Calculated properties

[PET-OMat-S+D3(BJ) (machine-learned potential)] CuBr-IV (P4/nmm), +1.5% equibiaxial strain in (001): volume = 21 Å³ per atom; vs expt.: unstrained CuBr (F-43m): volume = 23.03 Å³/atom (diffraction)
[LDA] Nb3Cr4ZrN8 (R3m), at 10 gigapascals: volume = 9 Å³ per atom
[PBE] Bi2ZnSr2 (Ibam), uniaxial strain ε = +2.4% along [001]: volume = 35 Å³ per atom
[LDA] wurtzite ZnSe (P63mc): volume = 22 Å³ per atom; vs expt.: volume = 22.39 Å³/atom (diffraction)
[PBEsol] Ag2MgSiS4 (I-4), +1.5% equibiaxial strain in (001): volume = 21 Å³ per atom
[r2SCAN] t-ZrO2: volume = 11 Å³ per atom; vs expt.: volume = 11.13 Å³/atom (diffraction)
[PET-OMat-S (machine-learned potential)] Pt3LiB (P6/mmm): volume = 15 Å³ per atom; vs expt.: Pt3LiB (P-62m): volume = 13.63 Å³/atom (diffraction)
[PET-OMat-S+D3(BJ) (machine-learned potential)] GaLaO3 (P63/mmc), at 3 gigapascals: volume = 14 Å³ per atom; vs expt.: GaLaO3 (Pnma) at ambient pressure: volume = 11.74 Å³/atom (diffraction)
[PBEsol] Ti2NbMoO8 (C2/m), -1% equibiaxial strain in (010): volume = 11 Å³ per atom
[PET-MAD-S 1.6 (machine-learned potential)] cubic TiBaO3, at 2 gigapascals: volume = 13 Å³ per atom; vs expt.: TiBaO3 (Pm-3m) at ambient pressure: volume = 12.89 Å³/atom (diffraction)
[PBE] Ga2TeS (R-3m): volume = 22 Å³ per atom
[PBE] Sr2TiSnO6 (Fm-3m), -1.6% uniaxial strain along [110]: volume = 13 Å³ per atom
[PBE+D3(BJ)] TiHfI8 (P2): volume = 38 Å³ per atom
[GFN1-xTB (tight binding)] CoNi4Si10 (R-3m): volume = 15 Å³ per atom
[PBEsol] Co5Mo3 (R32): volume = 12 Å³ per atom
[revPBE] MoZrC2 (P4/mmm), uniaxial strain ε = +2.25% along [001]: volume = 12 Å³ per atom
[PET-OMAD-S (machine-learned potential)] Zr2SrCaO6 (P4/mmm): volume = 14 Å³ per atom
[r2SCAN+rVV10] Co3GeSi4 (R3): volume = 12 Å³ per atom
[PBEsol] Sb2Ga3N5 (R3m): volume = 13 Å³ per atom
[MACE-MPA-0 (machine-learned potential)] Pd3Co2Si10 (I4/mmm): volume = 15 Å³ per atom
[PBEsol] Heusler InCo2Fe, at 6 gigapascals: volume = 12 Å³ per atom; vs expt.: InCo2Fe (Fm-3m) at ambient pressure: volume = 11.67 Å³/atom (diffraction)
[PBEsol] Pd2HgAg (C2/m), +2% biaxial strain in the (010) plane: volume = 17 Å³ per atom
[PBE] Sn2Cu3Pd3 (R-3m), at 4 gigapascals: volume = 15 Å³ per atom
[revPBE] Ni2PtTiSi4 (Pm), at 10 gigapascals: volume = 13 Å³ per atom